Computed values

crystal  symmetry  system  theory  calculated electronic band gap [eV]  lab value
SnGeTe2  -  sheet  HSE06  0.73  -
orthorhombic Sr₂Y₂Ag₂SeSTe₄  #38  -  HSE06  1.65  -
trigonal IrTeF  #156  -  LDA  0.73  -
cubic LiNbRuPb  #216  -  PBEsol+DMFT  0.55  -
tetragonal Ta₂Ti₂WRu₃  #123  4/4 superlattice  r²SCAN+SOC  0.00  -
BaPbBr  R-3m  -  HSE06  0.00  -
In2SeSH2  Pm  2 + 2 superlattice  rev-vdW-DF2  1.50  -
Ca₂In₂S₅  -  free-standing 2D crystal, bilayer, parallel stacking, S over S  r²SCAN+rVV10  1.22  -
trigonal BaSrMg₂P₂H₂  #156  1/1 superlattice  LDA  1.44  -
Cu2AlGaTe4  I-4  1 + 1 superlattice  HSE06  1.63  Cu2AlGaTe4 (alloy, I-42d): band gap 1.65 eV (film, optical absorption)
BaPt2Ag2Au  Cccm  -  HSE06  0.00  -
orthorhombic V₂Ru₂CoNiPt₂  #47  1/1 superlattice  LDA  0.00  -